DFT results

* double perovskite Ba2ScTaO6 (Fm-3m): GW (G0W0 from r2SCAN) theoretical least direct gap 5.21 eV, quasiparticle weight at valence top 0.76, quasiparticle weight at conduction bottom 0.81, theoretical band gap with spin-orbit coupling 5.14 eV, theoretical least direct gap with spin-orbit coupling 5.14 eV [experimental value: band gap 4.66 eV (powder, diffuse reflectance)]
* Al2Mg6Zn (P-62m): DFT-r2SCAN formation energy 0.0 eV per atom
* CoIr3 (C2/m): r2SCAN + spin-orbit coupling magnetic anisotropy constant 3.30 MJ/m³, magnetic anisotropy energy 1.1 meV per magnetic atom
* Ga3Sc2Zn (Fmmm): DFT-r2SCAN (remark: metallic, and in good metals electrons carry most of the heat) bulk over shear modulus 1.37, longitudinal sound speed 5.57 km/s, transverse sound speed 3.39 km/s, mean sound speed 3.75 km/s, Debye temperature 431 K, minimum lattice thermal conductivity 1.0 W/(m K)
* Y2Ga3Ge2 (C2/m): DFT-r2SCAN shear modulus 50.3 GPa, Young's modulus 124 GPa, Poisson ratio 0.23, density 6.31 g/cm³, hydrostatic bulk modulus 76.8 GPa, universal anisotropy index 0.31
* La3AsTe2 (C2/m): r2SCAN+rVV10 elastic constant (C46) 23.8 GPa
* MnRh5 (Cmmm): DFT-r2SCAN volume 14 Å³ per atom
* S2Se3Y6Zn (C2/m): DFT-r2SCAN width of hyperbolic range 0.00 eV, mean interband ε2 from 800 to 2500 nm 20
* Nb3NiSi3 (C2/m): DFT-r2SCAN elastic constant (C11) 344 GPa, elastic constant (C12) 155 GPa, elastic constant (C13) 133 GPa, elastic constant (C22) 303 GPa, elastic constant (C23) 153 GPa, elastic constant (C33) 340 GPa
* GeInIr (Pnma): DFT-r2SCAN mean Bader charge (Ir) -1.16 e, mean Bader charge (In) 0.76 e, mean Bader charge (Ge) 0.40 e
* Ge2Ir3Sn2 (C2/m): DFT-r2SCAN electrons per atom (filled shells, Ge 4s) 1.5, band centre from the Fermi level (filled shells, Ge 4s) -8.69 eV, electrons per atom (filled shells, Ge 4p) 2.6, band centre from the Fermi level (filled shells, Ge 4p) -3.67 eV
* Ga2NiSm (Cmmm): DFT-r2SCAN unscreened plasma energy of free electrons 4.78 eV, least unscreened plasma energy over polarisations 2.43 eV, lowest plasmon 14.09 eV, plasmonic quality −ε1/ε2 at 633 nm 0.27, sunlight absorbed by an opaque piece 43 %, daylight through a 10 nm film 37 %